Simulation summary

Compound; Symmetry; observed; Theory; Remark; Result
Pb7O4(BO3)Br3; C2/c; -; B3LYP; it relaxed far from the starting structure; "cell parameter a 17.405 Å; b lattice parameter 9.060 Å; cell length c 22.376 Å; lattice angle β 99.09 °"
delafossite copper(I) chromite; -; a = 2.975, c = 17.103 Å (polycrystal, XRD); HSE06+D3; -; "cell parameter a 2.944 Å; cell length c 17.017 Å"
Ba; Im-3m; a = 5.01 Å (bcc, 298 K); r2SCAN0; -; cell parameter a 5.139 Å
dicalcium cuprate; Immm; a = 3.259, b = 3.779, c = 12.239 Å (diffraction, on the paper's own axes); optB86b-vdW; -; "cell parameter a 3.236 Å; b lattice parameter 3.799 Å; cell length c 12.103 Å"
GdAg2; I4/mmm; a = 3.728, c = 9.296 Å (MoSi2 type, X-ray diffraction); HSE06+D3; -; "cell parameter a 3.680 Å; cell length c 9.164 Å"
γ-dinickel orthosilicate; -; a = 8.044 Å (spinel, single crystal, single-crystal X-ray diffraction); vdW-DF-cx; -; cell parameter a 8.044 Å
AgBiP2Se6; R-3; a = 6.652, c = 39.615 Å (single crystal, 298 K, single-crystal X-ray diffraction); HSE06+D3; -; "cell parameter a 6.585 Å; cell length c 38.574 Å"
rubidium metaborate; R-3c; a = 13.21, c = 7.78 Å; r2SCAN0; -; "cell parameter a 13.118 Å; cell length c 7.707 Å"
spinel cobalt(II) chromite; Fd-3m; a = 8.335 Å (spinel); r2SCAN0; -; cell parameter a 8.305 Å
tetragonal BaTiO3; P4mm; a = 3.989, c = 4.029 Å (tetragonal perovskite type); MS2; -; "cell parameter a 3.971 Å; cell length c 4.070 Å"
palmierite-type tristrontium phosphate; -; a = 5.378, c = 19.754 Å (diffraction); B3LYP; -; "cell parameter a 5.467 Å; cell length c 19.950 Å"
orthorhombic palladium disulfide; -; a = 5.46, b = 5.541, c = 7.531 Å (powder, on the paper's own axes); SCAN; -; "cell parameter a 5.461 Å; b lattice parameter 5.549 Å; cell length c 7.892 Å"
orthorhombic LuFeO3; -; a = 5.547, b = 7.565, c = 5.213 Å (diffraction, on the paper's own axes); rev-vdW-DF2; -; "cell parameter a 5.592 Å; b lattice parameter 7.539 Å; cell length c 5.176 Å"
YbIn3; Pm-3m; a = 4.616 Å (ordered Cu3Au type); r2SCAN+D3; -; cell parameter a 4.569 Å
rocksalt silver monobromide; -; a = 5.77 Å (fcc); MS2; -; cell parameter a 5.756 Å
BaHgSe2; Pmc21; a = 4.358, b = 14.881, c = 7.59 Å (153 K, diffraction, on the paper's own axes); optB88-vdW; -; "cell parameter a 4.410 Å; b lattice parameter 14.991 Å; cell length c 7.660 Å"
tetraboron carbide; Cm; -; r2SCAN0; -; "cell parameter a 8.718 Å; b lattice parameter 5.575 Å; cell length c 5.025 Å; lattice angle β 118.80 °"
Sm2O3; C2/m; a = 14.16, b = 3.621, c = 8.84 Å (powder X-ray diffraction, on the paper's own axes); AM05; -; "cell parameter a 14.165 Å; b lattice parameter 3.596 Å; cell length c 8.810 Å; lattice angle β 100.00 °"
niobium triselenide; P21/m; -; r2SCAN+rVV10; -; "cell parameter a 10.087 Å; b lattice parameter 3.495 Å; cell length c 15.586 Å; lattice angle β 108.17 °"
B2 IrAl; -; a = 2.987 Å (B2, Ir-rich, nominal 49 at.% Al, powder metallurgy alloy, XRD); BEEF-vdW; -; cell parameter a 3.019 Å
antifluorite disodium selenide; Fm-3m; a = 6.809 Å (antifluorite); revPBE+D3; -; cell parameter a 6.679 Å
α-trimagnesium diantimonide; -; a = 4.58, c = 7.24 Å (La2O3 type); SCAN; -; "cell parameter a 4.552 Å; cell length c 7.221 Å"
niobium(V) fluoride; C2/m; a = 9.486, b = 14.297, c = 4.989 Å (single crystal, 100 K, single-crystal XRD, on the paper's own axes); optB86b-vdW; -; "cell parameter a 9.543 Å; b lattice parameter 14.392 Å; cell length c 5.021 Å; lattice angle β 97.66 °"
TiBr2; P-3m1; a = 3.629, c = 6.492 Å (CdI2 type); vdW-DF3-opt2; -; "cell parameter a 3.583 Å; cell length c 6.452 Å"
RhSn2; I4/mcm; a = 6.412, c = 5.655 Å (high-temperature form, CuAl2 type (C16), X-ray diffraction); HSEsol; -; "cell parameter a 6.388 Å; cell length c 5.556 Å"
CsCl-type CsI; Pm-3m; a = 4.56 Å (CsCl type (B2), 298 K); DFT-PBE; -; cell parameter a 4.666 Å
jalpaite Ag3CuS2; -; a = 8.671, c = 11.757 Å (diffraction); MS2; -; "cell parameter a 8.256 Å; cell length c 12.376 Å"
KV2O4(IO3)3; Ima2; a = 14.136, b = 10.201, c = 8.064 Å (293 K, diffraction, on the paper's own axes); PBE0; -; "cell parameter a 13.723 Å; b lattice parameter 10.453 Å; cell length c 8.216 Å"
brannerite-type MgV2O6; C2/m; a = 9.28, b = 3.501, c = 6.731 Å (powder, X-ray diffraction, on the paper's own axes); r2SCAN+D4; -; "cell parameter a 9.271 Å; b lattice parameter 3.445 Å; cell length c 6.711 Å; lattice angle β 112.49 °"
orthorhombic potassium tetrathioantimonate; -; a = 10.712, b = 11.289, c = 7.705 Å (diffraction, on the paper's own axes); revPBE; -; "cell parameter a 11.243 Å; b lattice parameter 11.817 Å; cell length c 7.998 Å"
monoclinic copper difluoride; -; a = 3.294, b = 4.568, c = 5.358 Å (4.2 K, neutron powder diffraction, on the paper's own axes); optB88-vdW; -; "cell parameter a 3.363 Å; b lattice parameter 4.582 Å; cell length c 5.352 Å; lattice angle β 120.42 °"
Rh; Fm-3m; a = 3.8 Å (fcc, 298 K); DFT-HSE06; -; cell parameter a 3.778 Å